Simulation summary

Hf3Rh4In (R-3m), neutral Hf vacancy (8-fold site), 32-atom cell; rev-vdW-DF2; DOS within ~0.4 eV of EF 0.697 states/eV per atom
monoclinic RuRhCo₃ intermetallic (Cm); DFT (r2SCAN); theoretical bandgap energy 0.0 eV
tetragonal molybdenum monophosphide(110) slab (I4₁md), 5.6 Å film; hybrid DFT (HSE06); theoretical bandgap energy 0.0 eV; vs measured: bulk MoP (P-6m2): band gap = 0 eV (a metal, no gap)
monoclinic zirconium platinum selenide ZrPtSe₄ (C2/m), neutral Li interstitial, 36-atom cell, from the pure elements; r2SCAN-L (remark: doubtful: it includes the strain energy of another functional's geometry); formation enthalpy -1.4 eV
trigonal zirconium telluride Zr₅Te₆ (P-3m1), S atom occupying a Te lattice site (site 3 of 3), 1 in 18; DFT (r2SCAN); lattice parameter along the a axis 11.79 Å; c lattice constant 7.110 Å; average bond length at the dopant site (5 nearest neighbors) 2.739 Å; atomic volume change ΔΩ/Ω0 -1.226 %
monoclinic SnSi₆Ge₇ (Cm), neutral missing Si atom (site 4 of 6), 42-atom cell; DFT-PBEsol; theoretical occupied-unoccupied gap 0.000 eV
tetragonal Fe₃Co₃Ni intermetallic (I4mm), (110) facet, 5.2 Å film; DFT-PBEsol; net magnetic moment μ 2.0 μB/atom
trigonal Ba₂Mg₂AsPH₂ (P31m); GLLB-SC; harmonic average of the effective mass of holes over crystal directions 0.728 m_0
trigonal Hg₂Zn₂S₃Te(11-20) slab (P3m1), 4.0 Å film; DFT (LDA); EA 3.8 eV
rhombohedral Sc₂PAs(11-20) slab (R-3m), 7.5 Å film; HISS; ionization energy 4.4 eV
orthorhombic YbPdIr intermetallic (Imma); SevenNet-l3i5 (machine-learned potential); isotropic shear modulus μ (Hill approximation) 46.24 GPa; E_VRH 125.5 GPa; maximum zone-centre phonon frequency ω_max of the modelled cell 262.7 cm-1; Poisson's ratio (Voigt–Reuss–Hill average) 0.356; vL (polycrystal) 3.806 km s⁻¹; isotropic aggregate VS 1.797 km s⁻¹
rhombohedral scandium zirconium nitride ScZrN₂(10-10) slab (R-3m), 9.2 Å film; DFT (LDA); DOS within ~0.2 eV of EF 0.415 states/eV per atom
rhombohedral Ga₄Al₃P₄As₃ (R3m), neutral As antisite on the Ga site (site 3 of 4), 42-atom cell, from the pure elements; DFT-PBEsol (remark: doubtful: it relaxed to a cell whose proportions differ from the given one's by over 8%); formation enthalpy 2.3 eV
hexagonal tungsten molybdenum sulfide W₃MoS₈ (P-6m2), neutral W antisite on the Mo site, 48-atom cell; HSE06+D3(BJ); theoretical maximum bandgap in the neighbourhood of the Fermi energy 1.357 eV; theoretical occupied-unoccupied gap 1.357 eV; vs measured: Mo0.25W0.75S2 (alloy, P63/mmc): band gap = 2.27 eV (1 layer, 300 K, scanning tunnelling spectroscopy)
rhombohedral hafnium zirconium nitride HfZr₂N (R-3m); PET-OMat-S (machine-learned potential) (remark: without LO-TO splitting); maximum zone-center phonon frequency (no LO-TO splitting) 470 cm-1
huanzalaite (magnesium wolframate), Ag atom occupying a W lattice site, 1 in 4; optB86b-vdW; cell spin magnetic moment 0.999 μB; highest spin moment of any atom 0.318 μB
monoclinic thallium gold iodide TlAuI₆(010) slab (C2/m), 11.2 Å film; DFT (r2SCAN); theoretical bandgap energy 1.3 eV
orthorhombic Y₆RuRh₅ intermetallic (Cmmm), (010) facet, 21.5 Å film; r2SCAN+SOC; theoretical bandgap energy 0.0 eV
orthorhombic In₄GaP₄As(100) slab (Imm2), 6.2 Å film; r2SCAN+D3(BJ); ionization energy 5.2 eV
orthorhombic CdSnGeO₄ (Pmc2₁), Al atom occupying a Ge lattice site, 1 in 4; PET-OMAD-S (machine-learned potential); substitution energy -3.0 eV
monoclinic Eu₂ZnIn₃ intermetallic (Cm); DFT (r2SCAN); atomic volume 27 Å^3/atom
tetragonal La₃Ag₂Zn intermetallic (P4/mmm); PET-MAD-S 1.6 (machine-learned potential); atomic volume 27 Å^3/atom
trigonal SnSi₅C₂Ge₄ (P3m1), neutral missing Ge atom (site 2 of 4), 36-atom cell; GFN1-xTB (tight binding); DOS within ~0.4 eV of EF 0.137 states/eV per atom
orthorhombic magnesium hafnium nitride MgHf₃N(110) slab (Cmcm), 6.3 Å film; DFT (r2SCAN); DOS within ~0.2 eV of EF 1.098 states/eV per atom